Q: What does r2SCAN meta-GGA give for Sc3Fe2Si3 (space group Cmcm, No. 63)?
A: The magnetization M is 0.00 Bohr magnetons per atom.

Q: What does r2SCAN+rVV10 give for NaInSe2 (space group R-3m, No. 166)?
A: The shear modulus is 29 GPa and the elastic modulus (E) is 71 GPa.

Task: estimate the r2SCAN meta-GGA result for γ′-Ni3Ga.
Answer: calculated electronic band gap 0.00 eV
As measured, it has a band gap of 0 eV (Cu3Au type, a metal, no gap).

Task: estimate the r2SCAN meta-GGA result for NaGaSn2N4 (space group I-42m, No. 121).
Answer: volume per atom 14.1 Å^3/atom

Q: What does r2SCAN meta-GGA give for the (11-20) surface plane of ScNi5 (space group P6/mmm, No. 191)?
A: The vacuum work function is 4.37 eV.

Task: estimate the GGA-PBEsol result for the (10-11) surface of PbSc3N2 (space group P63/mmc).
Answer: specific surface energy 1.48 J/m²

Task: estimate the HSE06 hybrid DFT result for La3Au3Bi4 (space group I-43d).
Answer: calculated electronic band gap 0.73 eV

Q: What does spin-polarised G₀W₀@r2SCAN give for calcite-type ferric borate (start: r²SCAN)?
A: The energy separation from the CBM up to the lowest empty d state in one-shot GW on r2SCAN is 0.00 eV.

Task: estimate the r2SCAN meta-GGA result for Co3Al2B2 (space group Cmmm).
Answer: magnetization M 0.32 Bohr magnetons per atom

Q: What does r2SCAN meta-GGA give for elpasolite K2LiInF6?
A: The calculated electronic band gap is 6.54 eV.

Q: What does r2SCAN meta-GGA give for MnFeGa (space group P63/mmc, No. 194)?
A: The density ρ is 7.48 g/cm3, the energy above the convex hull of competing phases is 71 meV/atom, the cohesive energy Ec is 3.67 eV atom⁻¹ and the D(EF) is 0.22 per eV per atom.

Q: What does r2SCAN meta-GGA give for the (20-23) surface plane of W2Mn3Si (space group P63/mmc, No. 194)?
A: The specific surface energy is 2.92 J/m².

Q: What does r2SCAN+rVV10 give for Ca5O4(OH)2 (space group P-3m1, No. 164)?
A: The formation energy per atom is -2.79 eV atom⁻¹.

Q: What does derived from the RPA on the volume (on r2SCAN's orbitals) give for Ca3Ga(BO3)3 (space group R-3)?
A: The density (RPA) is 3.62 g/cm3.

Q: What does HSE06 hybrid DFT give for wurtzite zinc telluride?
A: The calculated minimum vertical gap between the valence and conduction bands is 2.26 eV.
Measurements on ZnTe (P63mc) find a band gap of 2.3 eV (nanostructure, micro-photoluminescence of single nanowires at room temperature).

Task: estimate the r2SCAN meta-GGA result for Gd2PtGe2 (space group C2/m, No. 12) (remark: the magnetic order is undecided).
Answer: maximum on-site magnetic moment 7.24 μB, Js 0.00 T, Fermi-level spin polarization magnitude 0.00 % and energy advantage of parallel spin alignment over the best alternative arrangement -3 meV per magnetic atom